crystal; symmetry; case; observed; functional; remark; result
B1 Li1 O12 Si5; P2; -; -; DFT-r2SCAN; -; "density ρ 1.94 g cm⁻³; ΔE vs. competing phases 72 meV/atom; cohesive energy 6.29 eV atom⁻¹"
La1 Re1 Ru3 Y1; P-3m1; -; -; DFT-PBE; -; net magnetization 0.00 Bohr magnetons per atom
antiperovskite Ni3ZnC; -; -; -; DFT-PBEsol; -; calculated energy gap 0.00 eV
O3 P1 Tl1; P21/c; -; -; DFT-HSE06; -; calculated energy gap 5.05 eV
Heusler Co2ZrSn; Fm-3m; -; saturation moment per atom = 0.45 μB (polycrystal, SQUID magnetometry); DFT-r2SCAN; -; net magnetization 0.50 Bohr magnetons per atom
Al1 Be2 Li1 Se4; Pc; neutral aluminum vacancy, Al-rich conditions; -; DFT-r2SCAN; -; defect formation enthalpy ΔH_f 5.50 eV
β-TaON; -; -; band gap = 2.4 eV; DFT-HSE06; -; calculated energy gap 3.14 eV
Be2 I1 Zr2; P-6m2; -; -; DFT-r2SCAN; -; net magnetization 0.00 Bohr magnetons per atom
Ba2SiSe4; Pnma; -; -; r²SCAN+rVV10; -; volume 29.5 Å^3/atom
H6 Mg2 Ru1; Fm-3m; hydrogen self-interstitial; -; r²SCAN, against HSE06's band edges; -; "donor level of interstitial hydrogen below the conduction-band minimum 0.88 eV; acceptor level above the VBM 3.65 eV; depth ΔE of the deepest defect level from the closer of E_c and E_v 0.88 eV"
In2 Lu5 Te8; P2/m; -; -; r²SCAN+rVV10; -; "density ρ 7.52 g cm⁻³; cohesive energy 4.48 eV atom⁻¹; N(E_F) 0.152 per eV per atom"
Pr2ScPt2; C2/m; interstitial H; -; DFT-r2SCAN; 4f moments left out; "binding energy E_b of one inserted H atom 0.91 eV; ΔV_rel(H_i) 2.1 Å³; change in total magnetic moment of the cell on adding one H atom -0.57 μ_B"
F6 K2 Ti1; P63mc; -; F6 K2 Ti1 (P-3m1): volume = 14.63 Å³/atom (diffraction); DFT-r2SCAN; -; volume 14.9 Å^3/atom
LaAu3O6; C2/m; -; -; DFT-HSE06; -; calculated direct gap E_g^dir 2.72 eV
Ge:Ga ([Ga] = 10^20.3 cm⁻³) grown at 700 °C; -; -; -; HSE (25% exact exchange in Si, 33% in Ge) defect energies with mass action; an upper limit; log₁₀(compensating charge density/cm⁻³) 12
Al1 Ga1 Mg1 Te4; I-4; -; -; DFT-HSE06; -; calculated direct gap E_g^dir 2.55 eV
O4 Pt1 Sn1; P21/c; -; -; r²SCAN+rVV10; -; ΔE_f -1.30 eV atom⁻¹
Nb5SiSb2; I4/mcm; (100) surface; -; DFT-r2SCAN; -; WF 4.12 eV
C2 La2 Te1; C2/m; -; -; r²SCAN+rVV10; -; "density ρ 6.09 g cm⁻³; ΔE vs. competing phases -74 meV/atom; cohesive energy 6.29 eV atom⁻¹; N(E_F) 0.38 per eV per atom"
Cl1 F2 La1; Cmcm; -; -; DFT-r2SCAN; -; volume 18.8 Å^3/atom
Ba2 Br2 O1; Ibam; -; -; DD-r²SCANH with spin-orbit coupling; -; offset of the lowest direct gap above the band gap computed with DD-r²SCANH 0.12 eV
Mo6 S8 Zn1; P1; -; -; DFT-r2SCAN; -; "density ρ 5.40 g cm⁻³; cohesive energy 4.72 eV atom⁻¹; N(E_F) 0.587 per eV per atom"
O4 Pb1 Ti1; P21212; -; -; DFT-r2SCAN; -; volume 11.9 Å^3/atom
CuMg2O2Cl; R-3m; -; -; DFT-r2SCAN; -; net magnetization 0.00 Bohr magnetons per atom
B2 Os2 Rh1 Y1; Cmmm; spin polarization neglected; -; DFT-r2SCAN; -; "density ρ 12.40 g cm⁻³; cohesive energy 6.88 eV atom⁻¹; N(E_F) 0.575 per eV per atom"
Ca1 Cl4 Na2; Pbam; -; -; r²SCAN+rVV10; -; ΔE_f -2.42 eV atom⁻¹
Be3 Ni1(110); Pm-3m; spin polarization neglected; -; DFT-PBE; -; WF 4.82 eV
Sr2ScSbO6; C2/m; -; -; DFT-PBEsol; -; "electronic part of the relative permittivity (ε_el) 4.28; frequency of the lowest Γ-point optical mode 64 1/cm; maximum phonon frequency ω_max at Γ (with NAC) 760 1/cm"
Nb1 P1 S1; Immm; compare: mixture; volume = 16.08 Å³/atom (diffraction); DFT-PBEsol; -; "volume calculated with the PBEsol functional 15.78 Å^3/atom; E_f (PBEsol) -0.949 eV atom⁻¹"
Nb1 Pt8 Ti1; P-4m2; -; -; DFT-r2SCAN; -; ΔE_f -0.69 eV atom⁻¹
Fe1 Mn1 Si2 Zr1; I-4m2; -; -; DFT-r2SCAN; -; ΔE_f -0.60 eV atom⁻¹
Ni4 Sr1 Y1(100); F-43m; -; -; DFT-r2SCAN; -; surface energy 0.98 J/m^2